MnBi2Se2Te2, 2D slab
functional: vdW-DF2
net magnetic moment μ: 0.7 Bohr magnetons per atom

Sn4Ge2SeTe5 (space group P3m1, trigonal), -1.5% equibiaxial strain in (0001)
functional: DFT-PBE
mean atomic volume: 30 A^3/atom

Er4MnSb2 (space group I4/m, tetragonal)
functional: DFT-PBE
lattice parameter a: 11.58 Å
length of lattice vector c: 5.657 Å

MnPt6Ni5 (space group P4/mmm, tetragonal), +2% equibiaxial strain in (001)
functional: DFT-PBE
mean atomic volume: 14 A^3/atom

NiPt (space group R-3m, rhombohedral)
functional: DFT-PBEsol
calculated bandgap energy: 0.0 eV
expt.: Pt0.5Ni0.5 (alloy, disordered fcc, Fm-3m): band gap 0 eV (a metal, no gap)

wurtzite Si0.5Ge0.5 (space group P63mc, hexagonal)
functional: PET-MAD-S 1.6 (machine-learned potential)
mean atomic volume: 21 A^3/atom

AuCuO4 (space group Amm2, orthorhombic), at 1 gigapascals
functional: vdW-DF-C09
mean atomic volume: 10 A^3/atom

kyawthuite (bismuth antimonate), +2% equibiaxial strain in (001)
functional: GLLB-SC
calculated direct band gap: 4.772 eV

NaF2, 2D slab
functional: DFT-PBEsol
remark: doubtful
vacuum work function: 6.4 eV

ThCr2Si2-type PrCo2Si2 (space group I4/mmm)
functional: CHGNet 0.3.0 (machine-learned potential)
mean atomic volume: 16 A^3/atom

ordered Ga1.5Al0.5O3 (space group R3, rhombohedral), +1.6% equibiaxial strain in (0001)
functional: DFT (r2SCAN)
calculated bandgap energy: 3.9 eV
expt.: Ga1.5Al0.5O3 (alloy, monoclinic beta, C2/m): band gap 5.15 eV (film, XPS energy loss onset)

Sr4Tm2Fe7O15 (space group Cmmm)
functional: PBE+U
lattice parameter a: 4.008 Å
lattice parameter b: 50.19 Å
length of lattice vector c: 3.798 Å

Ag5CuSn2 (space group Pm, monoclinic), -3.6% axial strain along [001] at fixed cross-section
functional: DFT-PBE
calculated bandgap energy: 0.0 eV

In3Sn (space group Cmmm), +1.5% biaxial strain in the (010) plane, other dimensions held
functional: DFT-PBE
lowest zone-centre optic mode frequency (negative when imaginary): 12.19 1/cm

CsPbBr3 (space group I4/mcm)
functional: DFT-PBEsol
density ρ: 4.910 g cm⁻³
average distance from each atom to its closest neighbor: 3.106 Å
lattice parameter a: 8.115 Å
length of lattice vector c: 11.91 Å
shortest interatomic distance involving Pb: 2.965 Å
expt.: CsPbBr3 (orthorhombic, Pnma): density 4.86 g/cm³

cubic rubidium germanium iodide, at 1.5 gigapascals
functional: DFT (LDA)
mean atomic volume: 36 A^3/atom
expt.: RbGeI3 (Pm-3m) at ambient pressure: volume 43.07 Å³/atom (diffraction)

RhAgCd2 (space group Fm-3m, cubic)
functional: SCAN
mean atomic volume: 17 A^3/atom

LaAgAu (space group P-6m2, hexagonal)
functional: DFT (LDA)
remark: doubtful: it includes the strain energy of another functional's geometry
ΔHf: -0.5 eV atom⁻¹

low-cristobalite gallium phosphate, -1.6% axial strain in the [010] direction
functional: DFT-PBEsol
lattice parameter a: 7.040 Å
lattice parameter b: 6.917 Å
length of lattice vector c: 6.966 Å
density ρ: 3.225 g cm⁻³
average distance from each atom to its closest neighbor: 1.589 Å
shortest P nearest-neighbour distance: 1.542 Å
expt.: GaPO4 (C2221): a = 6.988, b = 6.962, c = 6.877 Å (powder, diffraction, on the paper's own axes); unstrained GaPO4 (orthorhombic (pseudotetragonal), C2221): density 3.26 g/cm³ (metastable modification, X-ray density)

SnGeO4 (space group P21/c), +0.5% biaxial strain in the (001) plane
functional: PET-MAD-S 1.6 (machine-learned potential)
strain energy: 0.590 meV/atom
direction-averaged in-plane stress σip (positive for tension): 1.763 GPa

ScOBiS2 (space group P4/nmm)
functional: PBE+D3(BJ)
mean atomic volume: 20 A^3/atom

BiAlO3 (space group R-3c, rhombohedral), at 2.5 gigapascals
functional: r2SCAN+rVV10
mean atomic volume: 11 A^3/atom

TaWMo2Se8 (space group Pmm2, orthorhombic), +3% (010) biaxial strain, out-of-plane dimension fixed
functional: PBE+D3(BJ)
average distance from each atom to its closest neighbor: 2.562 Å
shortest Ta nearest-neighbour distance: 2.586 Å
longest center-to-vertex distance in the Ta coordination polyhedron: 2.593 Å

ordered Mg0.5Zn0.5O (space group Cm, monoclinic), -1.5% axial strain in the [100] direction
functional: DFT (LDA)
mh* (harmonic average over directions): 0.812 m_0
strain energy: 0.989 meV/atom
uniaxial stress (tension positive): -1.734 GPa